{"formula": "Ge₃C", "sg": "P3m1", "case": "at 8 GPa", "xc": "GFN1-xTB (tight binding)", "volume per atom [Å^3/atom]": 17.1}
{"formula": "Mg₄SSeTe₂", "sg": "Cm", "xc": "PBEsol+D3(BJ)", "harmonic mean of the directional hole effective masses [m0]": 0.554}
{"formula": "W₃MoSi₈", "sg": "C2/m", "case": "-3% biaxial strain in the (010) plane", "xc": "DFT (PBEsol)", "volume per atom [Å^3/atom]": 12.7}
{"formula": "BaPb₂Sn₃O₉", "sg": "P4/mmm", "xc": "DFT (PBEsol)", "volume per atom [Å^3/atom]": 13.7}
{"formula": "CdHgZn₃Se₅", "sg": "Imm2", "xc": "r²SCAN0", "theoretical E_g [eV]": 2.23}
{"formula": "K₂AlBZrO₆", "sg": "R3m", "xc": "PBE0@PBE", "theoretical E_g (direct) [eV]": 5.889}
{"formula": "MgAgP", "sg": "Pnma", "case": "+3% biaxial strain in the (001) plane", "xc": "DFT (PBE)", "distance from phosphorus to the furthest atom in its first coordination sphere [Å]": 3.099, "ε_zz (z normal to the (001) plane) [%]": -2.971}
{"formula": "In2Si2O7", "sg": "C2/m", "case": "+1.5% biaxial strain in the (100) plane", "xc": "HSE06@PBE", "theoretical E_g [eV]": 4.27}
{"formula": "Sn₂CO₆", "sg": "C222", "xc": "DFT-LDA", "volume per atom [Å^3/atom]": 15.5}
{"formula": "TiNbAlC", "sg": "P-6m2", "case": "+3% uniaxial strain along [0001]", "xc": "PET-MAD-S 1.6 (machine-learned potential)", "remark": "without LO-TO splitting", "highest-frequency Γ mode without LO–TO splitting [cm^-1]": 652}
{"formula": "CsCl", "sg": "Pm3̄m", "case": "-1.5% biaxial strain in the (110) plane", "measured": "unstrained CsCl (Pm-3m): volume = 35.04 Å³/atom (diffraction)", "xc": "DFT (PBE)", "volume per atom [Å^3/atom]": 36.3}
{"formula": "WRu₂Co₃", "sg": "P3m1", "xc": "PW91", "average DOS within approximately ±0.2 eV of the Fermi level [states/eV per atom]": 1.152, "spin polarisation in the vicinity of the Fermi level [%]": -1.92, "highest spin moment of any atom [Bohr magnetons]": 1.240}
{"formula": "GeTiO₄", "sg": "F4̄3m", "case": "on the lattice of GeSiO4", "xc": "DFT-LDA", "remark": "doubtful", "harmonic mean of the directional hole effective masses [m0]": 2.017}
{"formula": "InHF", "sg": "F4̄3m", "xc": "DFT (PBE)", "average DOS within approximately ±0.2 eV of the Fermi level [states/eV per atom]": 0.562, "average Fermi velocity [10⁵ m/s]": 3.234}
{"formula": "Sc₂Y₂AlN₅", "sg": "R3m", "xc": "DFT (PBE)", "remark": "doubtful: it includes the strain energy of another functional's geometry", "E_form [eV per atom]": -1.59}
{"formula": "Er₃Mn₈B₆", "sg": "Fmmm", "xc": "DFT (PBE)", "E_form [eV per atom]": -0.35}
{"formula": "cubic perovskite CaSnO3", "sg": "Pm-3m", "xc": "vdW-DF", "electron effective mass m* [m0]": 0.15}
{"formula": "NbW2S6", "case": "sheet, -1% biaxial strain in its plane", "xc": "GFN1-xTB (tight binding)", "average DOS within approximately ±0.2 eV of the Fermi level [states/eV per atom]": 0.632, "energy relative to the unstrained structure [meV/atom]": 2.052, "mean in-plane stress (σ_xx + σ_yy)/2 (negative in compression) [N/m]": -1.129}
{"formula": "KLuS₂", "sg": "R3̄m", "case": "at 1 GPa", "xc": "DFT-LDA", "electron effective mass m* [m0]": 0.45}
{"formula": "TaSi₃C₄", "sg": "Pm", "case": "at 3 GPa", "xc": "r2SCAN meta-GGA", "average DOS within approximately ±0.2 eV of the Fermi level [states/eV per atom]": 0.267}
{"formula": "TaWO₄", "sg": "P4̄2₁m", "case": "+3% uniaxial strain along [100]", "xc": "DFT (PBEsol)", "average DOS within approximately ±0.4 eV of the Fermi level [states/eV per atom]": 0.377, "energy relative to the unstrained structure [meV/atom]": 5.569, "stress along the uniaxial loading direction (positive for tension) [GPa]": 5.650}
{"formula": "AlSn", "sg": "P6̄m2", "xc": "DFT-LDA", "remark": "without LO-TO splitting", "highest-frequency Γ mode without LO–TO splitting [cm^-1]": 233}
{"formula": "La₂GaScO₆", "sg": "P4/mmm", "case": "at 10 GPa", "xc": "DFT-LDA", "a [Å]": 3.872, "cell parameter along the c axis [Å]": 7.636, "ρ_calc [g/cc]": 7.087, "average nearest-neighbor distance [Å]": 2.059, "shortest O–neighbor distance in the first coordination shell [Å]": 1.843, "distance from oxygen to the furthest atom in its first coordination sphere [Å]": 1.975}
{"formula": "CuZnO₂", "sg": "P3m1", "xc": "DFT (PBEsol)", "remark": "without LO-TO splitting", "highest-frequency Γ mode without LO–TO splitting [cm^-1]": 507}